{"compound": "hexagonal-diamond Ge", "space_group": "P63/mmc", "system": "-2.25% uniaxial strain along [11-20], other dimensions held", "method": "GGA-PBEsol", "average nearest-neighbor distance [angstrom]": 2.427, "shortest center-to-vertex distance in the Ge coordination polyhedron [angstrom]": 2.427, "longest Ge bond length in the first coordination shell [angstrom]": 2.457}
{"compound": "wurtzite GaAs", "method": "GGA-PBE", "density [g/cm3]": 5.061, "average nearest-neighbor distance [angstrom]": 2.486, "length of lattice vector a [angstrom]": 4.051, "cell parameter along the c axis [angstrom]": 6.677, "min. NN distance for Ga [angstrom]": 2.486, "experiment": "a = 3.989, c = 6.564 Å (powder); GaAs (F-43m): density 5.32 g/cm³ (semi-insulating)"}
{"compound": "monoclinic GeSiN2O", "space_group": "Cc", "method": "HSE06@PBE", "calculated band gap [eV]": 5.40}
{"compound": "wurtzite InSb", "method": "r²SCAN", "volume per atom [A^3/atom]": 35.2, "experiment": "InSb (F-43m): volume 33.85 Å³/atom (diffraction)"}